DFT results

1. Al2AsSb (P-4m2), +2% biaxial strain in the (001) plane: PBE wavenumber of the lowest-lying optical phonon at the Brillouin zone centre (negative if imaginary) 80.68 cm^-1
2. cubic scandium dodecaboride, biaxial ε∥ = -2.25%, (110) plane: PBE calculated Eg 0.00 eV [experiment: unstrained ScB12 (phase not stated): band gap = 0 eV (a metal, no gap)]
3. rhombohedral MnSeTeZn (R-3m), opposite spins on successive (0001) layers: PBEsol electronic DOS in a window of about ±0.4 eV centered on the Fermi energy 0.313 states/eV per atom, spin polarization near the Fermi level -20.54 %, maximum site-projected spin moment 4.470 μB
4. tetragonal cadmium zinc oxide (CdZnO2) (P-4m2): PBE heat of formation -1.17 eV per atom
5. orthorhombic AgCrO4Si (Pnma): r2SCAN maximum site-projected spin moment 2.890 μB
6. 6H-zinc sulfide (P63mc), P63mc starting geometry (form 2): Stillinger-Weber (force field) atomic volume 19.8 Å³ per atom [experiment: ZnS (10-layer polytype, P63mc): volume = 19.76 Å³/atom (diffraction)]
7. monoclinic zinc gallium aluminum oxide (Zn2GaAl3O8) (Cm): PBE0@PBE calculated minimum direct band gap 5.192 eV
8. trigonal tin silicide (SnSi3) (P-3m1): RPBE wavenumber of the lowest-lying optical phonon at the Brillouin zone centre (negative if imaginary) 47.91 cm^-1
9. NiAs-type magnesium selenide: GW (G₀W₀@PBE) calculated Eg 3.57 eV [experiment: MgSe (zincblende, F-43m): band gap = 4.0 eV]
10. monoclinic gallium aluminum oxide (GaAlO3) (Cm), under biaxial strain of +2% in the (001) plane, other dimensions fixed: PBEsol CBM effective mass 0.30 m0
11. Mo3IrCuAl3 (P3m1), +2% biaxial strain in the (0001) plane: r2SCAN electronic DOS in a window of about ±0.2 eV centered on the Fermi energy 0.462 states/eV per atom
12. NaCl-type barium selenide: AM05 ε∞ (isotropic average) 5.348, n∞ (orientational average) 2.312, birefringence Δn (ne − no) 0.000 [experiment: electronic permittivity = 4.97 (rock-salt), refractive index = 2.268 (cubic, at 589 nm, 298 K)]
13. CuFeHf2O6 (R3): LDA+U magnetization M 0.50 Bohr magnetons per atom
14. AuSbSSe (R3m): PBEsol (remark: doubtful: the gap is so narrow that the bands may be crossed or inverted) calculated Eg 0.14 eV
15. monoclinic AlAs2Bi2Ga3 (Pm), under biaxial strain of +2% in the (001) plane, other dimensions fixed: PBE electronic DOS in a window of about ±0.2 eV centered on the Fermi energy 0.093 states/eV per atom, total energy per atom referenced to zero strain 7.497 meV atom⁻¹, average in-plane normal stress (+ tensile, − compressive) 2.076 GPa
16. CsKH6SnO6 (R3), +3% biaxial strain in the (0001) plane: r2SCAN (remark: doubtful) harmonic average of the effective mass of holes over crystal directions 3.511 m0